Calculated properties

[revPBE+D3] 8H hexagonal perovskite LiBa4Ta3O12: ΔE_f = -2.96 eV per atom
[r2SCAN+rVV10, corrected for spin-orbit coupling] HfAu2 [I4/mmm]: ΔE_f = -0.64 eV per atom
[BEEF-vdW, with its ensemble's spread] cubic SrF2: ΔE_f = -4.11 eV per atom [measured: formation enthalpy = -1218 kJ/mol (298 K)]
[OFR2] cubic ZnS: ΔE_f = -0.88 eV per atom [measured: formation enthalpy = -49.2 kcal/mol (zinc blende, 298 K)]
[PBE] smithsonite (ZnCO3) [R-3c]: ΔE_f = -1.40 eV per atom [measured: formation enthalpy = -812.78 kJ/mol, or -1.6848 eV/atom (298.15 K)]
[LAK] α-Sb5O7I: ΔE_f = -1.34 eV per atom
[vdW-DF-cx] Cu2ZnSnSe4 [I-42m]: ΔE_f = -0.34 eV per atom [measured: Cu2ZnSnSe4 (I-4): formation enthalpy = -392 kJ/mol (calorimetry of direct synthesis from the elements)]
[r2SCAN, corrected for spin-orbit coupling] Rh2VSn [I4/mmm]: ΔE_f = -0.48 eV per atom
[RPBE] tetragonal CsPb2Br5: ΔE_f = -1.17 eV per atom
[BEEF-vdW] chalcopyrite CuInS2 [I-42d]: ΔE_f = -0.50 eV per atom [measured: formation enthalpy = -221.7 kJ/mol]
[B3LYP] barite-type SrSO4: ΔE_f = -2.31 eV per atom [measured: formation enthalpy = -1453.1 kJ/mol, or -2.5101 eV/atom (298 K)]
[HSEsol] inverse spinel Fe2TiO4 [Imma]: ΔE_f = -2.30 eV per atom [measured: Fe2TiO4 (ulvöspinel, Fd-3m): formation enthalpy = -1493.8 kJ/mol (298.15 K)]